DFT-PBEsol run on manganese monoselenide (R-3m, No. 166), Cl on the Se site, 1 of 14 replaced finished: unit cell dimension a = 3.735 angstrom, lattice parameter c = 9.182 angstrom, average distance from the dopant site to its 6 nearest neighbors = 2.805 angstrom, relative change in volume per atom = -0.454 %
PBE+D3 run on SrFCl (P6_3/mmc, No. 194), (11-20) surface plane, slab thickness = 8.2 Å finished: ionisation energy = 6.8 eV
SevenNet-l3i5 (machine-learned potential) run on Cs6O2ICl (P-6m2, No. 187) finished: volume per atom = 41 A^3/atom
DFT (LDA) run on FePdSi4 (R-3m) finished: mean density of states in a window of roughly ±0.4 eV centred on EF = 0.368 states/eV per atom
DFT-PBEsol run on Si2CGe (P63mc), neutral Si-on-C antisite, 32-atom cell, from the pure elements finished: formation energy = -0.3 eV
DFT-PBEsol run on wurtzite aluminium nitride (P6_3mc, No. 186), (10-10) surface plane, slab thickness = 10.8 Å (remark: doubtful: it includes the strain energy of another functional's geometry) finished: surface formation energy = 2.3 J/m2
DFT-PBE run on BaSrAg4As4 (I4_1/amd, No. 141) finished: heat of formation = -0.5 eV atom⁻¹
DFT-PBEsol run on Ge2Si3C5 (R3m), neutral C vacancy (site 2 of 5), 40-atom cell finished: average outward breathing displacement of the defect's nearest neighbours = 0.081 angstrom, displacement d_max of the most displaced host atom = 0.179 angstrom
DFT-PBE run on SnGeO4 (P-421m), (100) surface, 9.2 Å film (remark: doubtful: it includes the strain energy of another functional's geometry) finished: surface formation energy = 0.9 J/m2
DFT-PBE run on CoFe (Cmmm, No. 65), (0 1 0) surface plane, slab thickness = 8.1 Å finished: net spin moment = 2.3 μ_B/atom
DFT-PBEsol run on CSi2 (P3m1) finished: unit cell dimension a = 3.176 angstrom, lattice parameter c = 8.671 angstrom, ρ = 2.989 g/cm^3, average nearest-neighbor distance ⟨dNN⟩ = 1.964 angstrom, min. internuclear distance = 1.889 angstrom
DFT-HSE06 run on tetragonal strontium titanium trioxide finished: calculated band gap Eg = 3.3 eV; vs experiment: band gap = 3.25 eV (perovskite, single crystal, 8 K, time-gated photoluminescence)
rev-vdW-DF2 run on BiSbSe3 (R3m), sheet, 2 layers finished: cleavage energy Ecl = 0.4 J/m2
DFT-PBE run on silicon(IV) oxide (Pna2_1, No. 33), (0 1 0) surface plane, slab thickness = 17.8 Å finished: calculated direct band gap = 3.818 eV; vs experiment: bulk SiO2 (P42/mnm): optical gap = 8.75 eV (single crystal, 290 K, optical absorption threshold)
DFT-r2SCAN run on SnGe2Si3N8 (Pm) finished: directional harmonic mean hole mass ⟨1/mh*⟩⁻¹ = 1.395 m_e, enthalpy of mixing ΔH_mix from the Pm end members Sn3Si3N8 and Ge3Si3N8 = 39.17 meV atom⁻¹
MACE-MPA-0 (machine-learned potential) run on Tl3Cl2I (P-6m2, No. 187) (remark: without LO-TO splitting) finished: highest phonon wavenumber at q = 0 (without LO–TO splitting) = 176 1/cm
DFT-r2SCAN run on Al4TeSeSO, two-dimensional (2D) nanosheet finished: heat of formation = -1.1 eV atom⁻¹
DFT-PBE run on PdNiSi2 (P21), (100) surface, 9.0 Å film finished: workfunction = 4.9 eV
PBE+D3(BJ) run on MgZnSe2 (P3m1), (11-20) surface, 4.1 Å film (remark: doubtful: it includes the strain energy of another functional's geometry) finished: surface formation energy = 0.5 J/m2
rev-vdW-DF2 run on Fe2SSe (P4mm), sheet, 4 layers (remark: doubtful) finished: workfunction = 5.0 eV
PBE+SOC run on indium metal, (111)-oriented slab, thickness ≈ 10 Å (remark: doubtful) finished: mean density of states in a window of roughly ±0.2 eV centred on EF = 0.385 states/eV per atom
DFT-PBE run on diiron trioxide (R-3c, No. 167), (0001) surface plane, slab thickness = 8.9 Å finished: average nearest-neighbor distance ⟨dNN⟩ = 1.888 angstrom, film thickness (nucleus to nucleus) = 7.895 angstrom
PBE+D3(BJ) run on ScSbSe2Te (R3m, No. 160), two-dimensional (2D) nanosheet, 2-layer finished: cleavage energy Ecl = 0.7 J/m2
DFT-r2SCAN run on Pt3NiSi4 (P2_1/m, No. 11), (0 1 0) surface plane, slab thickness = 3.5 Å finished: mean density of states in a window of roughly ±0.2 eV centred on EF = 0.363 states/eV per atom